Computed values

TiSi2O6 (C2), -2% biaxial strain in the (001) plane / GGA-PBE / distance from O to its farthest first-shell neighbor: 1.812 Å / perpendicular strain ε⊥ along the (001) normal: 0.377 %
Ba5V2SbO10 (Cm) / PBE+U / maximum site-projected spin moment: 1.820 μB
Al₃Ti₂N₃O₄ (No. 119) / LAK (remark: doubtful: it includes the strain energy of another functional's geometry) / formation energy per atom: -1.49 eV/atom
CaTiO₃ (calcium titanate) (No. 221), same cell size and shape as CaSnO₃ / GGA-PBE (remark: doubtful) / harmonic mean of the directional hole effective masses: 1.299 m_e
PdNi3Ag2Sn2 (Pm) / revTPSS (remark: doubtful: it includes the strain energy of another functional's geometry) / formation energy per atom: -0.12 eV/atom
MgTi₂CrO₆ (No. 1) / r²SCAN / magnetic moment per atom: 0.00 Bohr magnetons per atom
Pb₅SnSe₆ (No. 10), biaxially strained by -0.8% in the (010) plane / GGA-PBE / cell volume per atom: 29.4 Å^3/atom
VCl₃ (vanadium(III) chloride) (No. 148) / DFT-LDA (remark: not the ground state) / maximum site-projected spin moment: 1.702 μB
EuZrO₂Cl₂ (No. 99) / GGA-PBEsol (remark: doubtful) / density of electronic states g(E) within roughly 0.2 eV on either side of the Fermi level: 0.588 states/eV per atom / spin polarization around the Fermi energy: 77.07 %
Sn₂SiGeO₈ (No. 1) / GGA-PBEsol / cell volume per atom: 18.1 Å^3/atom
NiTe (nickel(II) telluride), two-dimensional (2D) nanosheet / GGA-PBEsol / average nearest-neighbour interatomic distance: 2.482 Å / vertical distance between the top and bottom atoms: 3.586 Å / a-axis length: 3.212 Å / cell length b: 3.805 Å / mean distance d_avg of the 8 nearest atoms from the Ni site: 2.521 Å
AlTaO₄ (aluminum tantalate) (No. 60) / GGA-PBEsol (remark: doubtful) / harmonic mean of the directional hole effective masses: 1.465 m_e
eskolaite (chromia), under +1.2% shear between [112̄0] and [11̄00] / rigid-ion Morse (force field) / elastic strain energy: 0.495 meV per atom / tangential stress: 1.346 GPa
ilmenite-type SnMnO3 (R-3), at 5 GPa / GGA-PBEsol / a-axis length: 5.322 Å / lattice parameter c: 14.15 Å / volumetric mass density: 6.361 g/cm³ / average nearest-neighbour interatomic distance: 2.045 Å / shortest bond length from Mn to its first coordination sphere: 2.067 Å / distance from Mn to its farthest first-shell neighbor: 2.273 Å; vs measured: SnMnO3 (R-3) at ambient pressure: a = 5.359, c = 14.505 Å (diffraction)
Sc₃GaO₆ (No. 146), +3.6% uniaxial deformation along [11̄00] / DFT-LDA (remark: doubtful) / harmonic mean of the directional hole effective masses: 1.259 m_e
Ge₈SSe₄Te₃ (No. 6), +4.5% uniaxial deformation along [010] / DFT-LDA / calculated direct band gap: 0.660 eV